Compound  Space group  expt.  Functional  Atomic volume [A^3/atom]
tetragonal ZrSiTe  I4/mmm, #139  ZrSiTe (P4/nmm): volume 21.66 Å³/atom (295 K, diffraction)  r2SCAN+rVV10  23